Simulation summary

| Formula | Space group | observed | Functional | Atomic volume [Å³ per atom] |
|---|---|---|---|---|
| CuLaBaTe3 | Pnma, no. 62 | volume = 32.60 Å³/atom (diffraction) | r²SCAN | 34.0 |
| Ga2Sc5Sb | I4/mcm, no. 140 | - | r²SCAN+rVV10 | 21.3 |
| IrW5Ta6 | Immm, no. 71 | - | r²SCAN+rVV10 | 16.5 |
| Ga3Ni2La3 | C2/m, no. 12 | - | r²SCAN | 22.3 |
| CuRh2Mg3 | Cmmm, no. 65 | - | r²SCAN+rVV10 | 14.6 |
| Fe3Co4Si | P4/mmm | - | r²SCAN | 11.2 |
| Tl3DySe3 | P21/m | - | r²SCAN | 32.7 |
| Ag2HgGeTe2Se2 | C2 | - | HSE06+D3 | 27.6 |
| NbNiO4 | C2/m, no. 12 | - | r²SCAN | 12.0 |
| Zn8Ni4Y | I4/mmm, no. 139 | - | r²SCAN | 13.7 |
| NaCuTe | P4/nmm | volume = 22.73 Å³/atom (diffraction) | r²SCAN | 22.5 |
| AlOs | Pm-3m, no. 221 | - | r²SCAN-L | 13.6 |